First-principles data

Crystal & Space group & System & Theory & Remark & Result & experiment \\
\hline
sulvanite Cu3VS4 & - & - & DFT-r2SCAN & - & volume per atom 19.4 Å³/atom & volume 19.59 Å³/atom (diffraction) \\
BiMgVO5 & P21/c & point defect H_i & r2SCAN with HSE06 band edges & - & emission FWHM at 300 K for hole capture in charge state 0 0.74 eV & - \\
YCuZn(20-1) slab & C2/m & Y termination above Zn & DFT-r2SCAN & - & surface energy 1.08 J/m^2 & - \\
Lu6Ge4O17 & P2/c & neutral O vacancy, site 2e at 0 0.53 0.25, O-rich & DFT-r2SCAN & - & unrelaxed E_form 4.60 eV; change in total magnetic moment 0.0 μB & - \\
BiS2(001) slab & P21 & Bi termination above S, from the bulk band edges & DFT-HSE06 & - & valence band maximum below the vacuum level 5.34 eV & - \\
Ba2MnO3(010) slab & C2/c & a half-occupied layer of Mn4O2 termination above 2 O, from the bulk band edges & r2SCAN+U & - & valence band maximum below the vacuum level 3.25 eV & - \\
Li8TaNb7O24 & R3 & O vacancy, site 9b at 0.02 0.67 0.22, in the growth that favours it most & r2SCAN with HSE06 band edges & further charges may be stable & E_f(q = +2, EF = E_VBM) -5.50 eV; E_f(q = +1, EF = E_VBM) -1.51 eV & - \\
SrCa5S6 & C2/m & Co on Ca's site, site 4h at 0 0.17 0.5 & r2SCAN with HSE06 band edges & - & emission FWHM at 300 K for hole capture in charge state -1 0.46 eV & - \\
hexagonal Sb2Te & - & V at infinite dilution & r2SCAN+rVV10 & it replaces Sb; with a chemical potential of 0.0 eV for the replaced atom & solution energy referenced to the solute's elemental chemical potential -1.14 eV & - \\
Nb3Sb2Te5 & I-43m & interstitial H, in the growth that favours it most & r2SCAN with HSE06 band edges & - & formation energy with the Fermi level at midgap 1.49 eV & - \\
B8 BaO & - & point defect V_O[0], O-rich conditions & DFT-r2SCAN & - & formation energy 6.14 eV & - \\
Cu2AlBSe4 & I-4 & point defect V_Se & r2SCAN with HSE06 band edges & - & 0–0 transition energy for electron capture starting from charge state 0 1.34 eV; Franck-Condon shift dFC for capture of an electron by a center of charge 0 0.22 eV; average vibrational quantum for electron capture by a centre of charge 0 35 meV; lower limit on the Huang–Rhys factor for electron capture by a center of charge 0 6.3; classical barrier for nonradiative electron capture in the 0 charge state 1.40 eV; luminescence band maximum for radiative capture of an electron by the defect with charge 0 1.12 eV & - \\
C2H4K2N2O5 & P21/c & - & DFT-HSE06 & - & computed Eg (1L) 4.55 eV & - \\
Sr3AlSb3 & Cmce & interstitial Sb, in the growth that favours it most & r2SCAN+rVV10 with HSE06 band edges & - & formation energy with the Fermi level at midgap 1.94 eV & - \\
Cs2Te2 & Pbam & electron trapped by its own lattice distortion & r2SCAN+rVV10 & - & self-trapping energy 0.54 eV; level position below the CBM 1.27 eV; distortion energy E_dist 0.73 eV; barrier height for site-to-site hopping 0.33 eV & - \\
rutile SnO2 & - & point defect Ta_Sn, under the most favorable growth conditions for the defect & r2SCAN with HSE06 band edges & further charges may be stable & formation energy with the Fermi level at midgap -1.31 eV & - \\